Calculated properties

Compound & Space group & Case & Functional & Remark & Volume [Å³/atom] & measured \\
\hline
LiGa2As2 & No. 65 & - & PET-OMAD-S (machine-learned potential) & - & 18.2 & - \\
β-gallium(III) selenide & No. 9 & - & PET-OMat-S (machine-learned potential) & - & 26.2 & volume 24.56 Å³/atom (diffraction) \\
PtWSe4 & P2/m & - & DFT (LDA) & - & 20.8 & - \\
CaPbRu2O6 & I-42m & - & DFT-PBE & - & 12.2 & - \\
ZnCdAl & No. 99 & - & PET-OMat-S (machine-learned potential) & - & 19.2 & - \\
TaVSe5 & No. 107 & - & DFT-PBE & doubtful & 38.3 & - \\
FeCoC2O6 & No. 148 & - & DFT (LDA) & - & 8.8 & - \\
MnFeCo3Ni3 & No. 99 & +2.25% (001) biaxial strain & SevenNet-l3i5 (machine-learned potential) & - & 11.1 & - \\
ordered W0.5Mo0.5O3 & No. 129 & P4/nmm site ordering, fraction of unlike pairs = 100% & DFT-r2SCAN & - & 14.1 & - \\
Pd2NiPtGe4 & No. 6 & - & DFT (LDA) & - & 15.1 & - \\
ordered Al1.5Ga0.5O3 & No. 155 & R32 site ordering, fraction of unlike pairs = 39% & MACE-MPA-0 (machine-learned potential) & - & 9.0 & - \\
ordered HgS0.5Te0.5 & No. 129 & pressure: 3 GPa & DFT-r2SCAN & - & 24.1 & - \\